{"formula": "Au9Cu2Ag", "sg": "Cmmm, No. 65", "xc": "PET-OMat-S (machine-learned potential)", "bulk modulus [GPa]": 128}
{"formula": "CsK2CdF5", "sg": "Immm, No. 71", "case": "neutral Cd-site vacancy, 36-atom supercell", "xc": "HSE06", "calculated widest gap near the Fermi level [eV]": 5.942, "calculated gap between filled and empty levels [eV]": 0.000, "net spin moment of the cell [μB]": 2, "largest spin moment on one atom [μB]": 0.241}
{"formula": "CaI2", "sg": "R-3m, No. 166", "case": "freestanding sheet, 2-layer", "xc": "HSE06+D3", "ionization potential [eV]": 7.42}
{"formula": "TaPd3", "sg": "P6_3/mmc, No. 194", "xc": "PET-OMat-S (machine-learned potential)", "volume [Å³ per atom]": 15.5, "lab value": "TaPd3 (I4/mmm): volume 15.01 Å³/atom (diffraction)"}